Task: estimate the HSE06@PBE result for a nanosheet of WMoO6 (Pmn21, no. 31) (2-layer stack).
Answer: E_vac − E_VBM 10.0 eV

Q: What does DFT (PBE) give for a (110) slab of Pb3S2Se (I4/mmm, no. 139) (9.1-Å-thick slab)?
A: The E_vac − E_VBM is 4.5 eV.

Q: What does r²SCAN+D3(BJ) give for a nanosheet of InGaSe2 (P-3m1, no. 164) (number of layers: 1) (remark: doubtful)?
A: The E_vac − E_VBM is 6.3 eV.

Q: What does DFT-LDA give for a (010) slab of Ge2SeTe (Cm, no. 8) (6.1-Å-thick slab)?
A: The E_vac − E_VBM is 5.3 eV.

Q: What does DFT (PBE) give for a (010) slab of YScInN3 (Imm2, no. 44) (4.7-Å-thick slab)?
A: The E_vac − E_VBM is 3.8 eV.

Task: estimate the rev-vdW-DF2 result for a sheet of WMoS4 (Pmma) (1 layer).
Answer: E_vac − E_VBM 5.9 eV

Q: What does DFT-LDA give for a (010) slab of IrAgTe4 (P21/c, no. 14) (6.6-Å-thick slab)?
A: The E_vac − E_VBM is 4.8 eV.

Q: What does DFT (PBE) give for a (110)-oriented film of InAs (thickness ≈ 9 Å)?
A: The E_vac − E_VBM is 4.9 eV.

In the lab, Sb2Se3 (orthorhombic, Pbnm setting, Pnma) shows an ionisation energy of 5.13 eV ((100) face, XPS valence band edge and secondary electron cut-off).
Task: estimate the HSE06 hybrid DFT result for a nanosheet of Sb2Se3 (Pnma, no. 62) (number of layers: 1).
Answer: E_vac − E_VBM 5.6 eV

Task: estimate the HSE06@PBE result for a sheet of InGaSSe (P3m1) (2 layers) (remark: doubtful).
Answer: E_vac − E_VBM 5.9 eV

As measured, CsPbBr3 (orthorhombic perovskite, Pnma) has an ionisation energy of 5.61 eV (film, UPS).
Task: estimate the DFT (PBE) result for a (100) slab of CsPbBr3 (I4/mcm, no. 140) (12.5-Å-thick slab).
Answer: E_vac − E_VBM 5.9 eV

Q: What does DFT (PBEsol) give for a (001) film of RbBr (about 10 Å thick, with K for the outermost Rb)?
A: The E_vac − E_VBM is 6.0 eV.

Experimentally, ZnO (P63mc) has an ionisation energy of 7.82 eV (photothreshold).
Task: estimate the PBEsol+D3 result for a (110) slab of zinc blende ZnO (8.1-Å-thick slab).
Answer: E_vac − E_VBM 5.8 eV

Task: estimate the HSE06@PBE result for a (11-20) slab of Ga2AlP3 (P3m1, no. 156) (3.9-Å-thick slab).
Answer: E_vac − E_VBM 6.2 eV

Q: What does vdW-DF-cx give for a (001) slab of GeSiO4 (P21/c, no. 14) (4.7-Å-thick slab)?
A: The E_vac − E_VBM is 8.1 eV.

Task: estimate the HSE06 hybrid DFT result for a sheet of GaTe.
Answer: E_vac − E_VBM 5.6 eV

Q: What does DFT-LDA give for a (11-20) slab of InGaAlP3 (P3m1, no. 156) (8.0-Å-thick slab)?
A: The E_vac − E_VBM is 5.6 eV.

Q: What does DFT (PBE) give for a (11-20) slab of 3R-CuInO2 (6.7-Å-thick slab)?
A: The E_vac − E_VBM is 4.8 eV.

Task: estimate the DFT-LDA result for a (11-20) slab of Ag2TaNbO6 (R-3, no. 148) (10.9-Å-thick slab).
Answer: E_vac − E_VBM 5.9 eV

Q: What does DFT-LDA give for a sheet of Janus SnSSe (P3m1) (3 layers) (remark: doubtful)?
A: The E_vac − E_VBM is 6.8 eV.

Task: estimate the DFT (PBE) result for the (11-20) surface of SnGe3 (R3m) (4.2 Å film, hydrogen-capped).
Answer: E_vac − E_VBM 5.0 eV

Task: estimate the DFT (PBE) result for a (001) slab of Ag2CO3 (P21/m, no. 11) (14.8-Å-thick slab).
Answer: E_vac − E_VBM 6.3 eV

Task: estimate the DFT (PBE) result for a (100) slab of BVS4 (I-4, no. 82) (10.1-Å-thick slab).
Answer: E_vac − E_VBM 5.2 eV

Q: What does DFT (PBE) give for a (001) slab of Ga2Al2SiO8 (C2/m, no. 12) (22.5-Å-thick slab)?
A: The E_vac − E_VBM is 6.6 eV.

Task: estimate the DFT-LDA result for a (0001) slab of ilmenite-type ZnTiO3 (18.4-Å-thick slab).
Answer: E_vac − E_VBM 6.6 eV

Experimentally, ZnS (phase not stated) has an ionisation energy of 7.5 eV (photothreshold).
Task: estimate the PBE+D3(BJ) result for the (11-20) surface of 15R-ZnS (R3m) (3.8 Å film).
Answer: E_vac − E_VBM 6.1 eV

Q: What does DFT-LDA give for a (11-20) slab of GaInPSb (R3m, no. 160) (8.5-Å-thick slab)?
A: The E_vac − E_VBM is 5.1 eV.

Task: estimate the PBE+D3 result for a (11-20) slab of In4GaP3As2 (R3m, no. 160) (4.2-Å-thick slab).
Answer: E_vac − E_VBM 5.3 eV

Task: estimate the PBE+D3(BJ) result for a nanosheet of MoSeTe (P3m1, no. 156) (number of layers: 1) (remark: doubtful).
Answer: E_vac − E_VBM 5.5 eV

Task: estimate the WC result for a (010) slab of thenardite (Na2SO4) (Fddd, no. 70) (7.1-Å-thick slab).
Answer: E_vac − E_VBM 6.1 eV

Task: estimate the DFT (PBEsol) result for the (10-10) surface of Na2ThF6 (P-62m) (15.6 Å film).
Answer: E_vac − E_VBM 7.8 eV

Q: What does r²SCAN+rVV10 give for a nanosheet of PbZnO2 (P4mm, no. 99) (number of layers: 1) (remark: doubtful)?
A: The E_vac − E_VBM is 4.3 eV.